| Compound | Symmetry | Case | Functional | Remark | Result | experimental value |
|---|---|---|---|---|---|---|
| ZnSnPAs | Cc | - | PET-OMAD-S (machine-learned potential) | - | K0 64 GPa | - |
| Al5As2Sb3(1 0 0) slab | #119 | 4.2 Å thick film | DFT (PBEsol) | - | ionization potential (IP) 5.11 eV | - |
| zinc-blende SnGe(1 1 0) slab | - | H-terminated 11.0 Å slab | DFT (PBE) | - | electron affinity χ 4.16 eV | - |
| W2Nb2S5Se3 | #156 | arsenic dopant on a sulfur site (site 1 of 5), 1 of 15 replaced | PBE+D3(BJ) | - | a 3.268 Å; c 24.59 Å; mean distance between the dopant and its 3 nearest neighbours 2.583 Å; lattice volume change on a per-atom basis 0.078 % | - |
| ZrSiN2F2 | #43 | - | DFT (PBEsol) | - | E_f -1.99 eV per atom | - |
| Zr3Ti3N4 | #8 | - | LAK | doubtful: it includes the strain energy of another functional's geometry | E_f -1.37 eV per atom | - |
| GeSiO4(0 1 0) slab | #7 | 5.1 Å thick film | PBE+D3 | - | ionization potential (IP) 8.31 eV | - |
| tetragonal WSi2 | - | neutral silicon vacancy, supercell size: 27 atoms, chemical potential limit: Si-rich | DFT (PBEsol) | - | formation enthalpy 2.87 eV | - |
| Ni2BaP2(1 0 1) slab | #139 | 11.3 Å thick film | SevenNet-0 (machine-learned potential) | - | surface energy per unit area 0.52 J/m2 | - |
| ScLuSi2O7 | #5 | nitrogen dopant on an oxygen site (site 4 of 4), 1 of 21 replaced | DFT (PBE) | - | calculated largest spacing between adjacent energy levels near the Fermi level 2.788 eV; calculated E_LUMO − E_HOMO 1.274 eV | - |
| kesterite SnZnCu2S4 | - | neutral sulfur-on-tin antisite defect, 32-atom simulation cell, with respect to the elemental phases | PET-MAD-S 1.6 (machine-learned potential) | - | formation enthalpy 3.16 eV | - |
| Cd2Ni3Ti3Si | #38 | - | DFT (PBEsol) | - | average bond length from Si to its 12 closest atoms 2.680 Å | - |
| MgCa3Cl8 | #12 | - | PBE+D3(BJ) | - | density ρ 2.263 g cm⁻³; nearest-neighbor distance averaged over all atoms 2.611 Å; a 11.54 Å; unit cell dimension b 7.924 Å; c 8.959 Å; conventional unit cell angle β 130.0 deg | - |
| rock-salt CsCl | Fm-3m | (001) surface, 13.8 Å film | r2SCAN+D3(BJ) | - | electron affinity χ 0.64 eV | - |
| rock-salt RbI | #225 | neutral copper interstitial, 32 atoms/cell | DFT (PBE) | - | total spin moment per cell 0.993 μ_B; largest on-site spin moment 0.236 μ_B | - |
| Al2SeS | - | cadmium dopant on an aluminum site (next to 1 Al and 3 S) in a sheet, x_Cd = 7.14% | HSE06@PBE | doubtful | ionization potential (IP) 6.47 eV | - |
| In3GaTe4 | I422 | - | DFT-LDA | - | volume 28.7 Å³/atom | - |
| MoTiN(1 1 0) slab | #109 | 7.4 Å thick film | DFT (PBEsol) | - | near-Fermi-level density of states (DOS, window half-width ≈ 0.2 eV) 0.827 states/eV per atom | - |
| InN | #216 | - | MACE-MPA-0 (machine-learned potential) | - | volume 16.2 Å³/atom | InN (P63mc): volume = 15.39 Å³/atom (diffraction) |
| GeSn3O8 | #10 | - | DFT (PBEsol) | - | volume 11.5 Å³/atom | - |
| ZrHfO4(1 0 0) slab | #59 | 7.1 Å thick film | WC | doubtful: it includes the strain energy of another functional's geometry | surface energy per unit area 1.16 J/m2 | - |
| InCuCoSb | #31 | magnesium dopant on an indium site, 1 of 8 replaced | PET-OMAD-S (machine-learned potential) | - | substitutional energy 0.15 eV | - |
| La3SrSi8 | #21 | - | DFT (PBEsol) | doubtful: it includes the strain energy of another functional's geometry | E_f -0.67 eV per atom | - |
| Ir3Sc | - | (111)-oriented slab, ≈9 Å thick, Sc → La substitution at the outermost Sc sites | DFT (PBE) | doubtful | near-Fermi-level density of states (DOS, window half-width ≈ 0.2 eV) 0.802 states/eV per atom | - |
| SnRbCsI6 | #216 | - | DFT (PBEsol) | doubtful: the cell and its end members may not have kept one structure | formation energy referenced to the Fm-3m phases of Cs2SnI6 and Rb2SnI6 0.216 meV per atom | - |
| Ti2CaBaO6 | #38 | - | hybrid DFT (HSE06) | - | calculated largest spacing between adjacent energy levels near the Fermi level 3.678 eV; calculated E_LUMO − E_HOMO 3.678 eV | - |
| Sc2YF9 | #164 | - | DFT (PBE) | - | aggregate shear-wave velocity VS 3.660 km/s; Debye temperature ΘD from the average sound velocity 464.2 K | - |
| Al3CuPt(11-20) slab | #156 | 4.2 Å thick film | DFT-LDA | doubtful: it includes the strain energy of another functional's geometry | surface energy per unit area 1.64 J/m2 | - |
| Al2GaAs2Sb(11-20) slab | #156 | 6.2 Å thick film | DFT (PBEsol) | doubtful: the gap is so narrow that the bands may be crossed or inverted | calculated smallest direct gap 0.186 eV | - |
| Sn7Si | P3m1 | neutral Sn vacancy (site 6 of 7), 32-atom cell, Si-rich | PBE+D3 | doubtful | formation enthalpy 1.54 eV | - |
| SnSiGe2 | #156 | neutral silicon self-interstitial, 36-atom simulation cell, with respect to the elemental phases | DFT-LDA | doubtful: it includes the strain energy of another functional's geometry | formation enthalpy 2.32 eV | - |
| rutile TiO2(1 1 0) slab | - | 9.6 Å thick film | DFT-LDA | - | calculated electronic band gap 1.45 eV | bulk TiO2 (rutile, P42/mnm): band gap = 3.03 eV (direct forbidden) |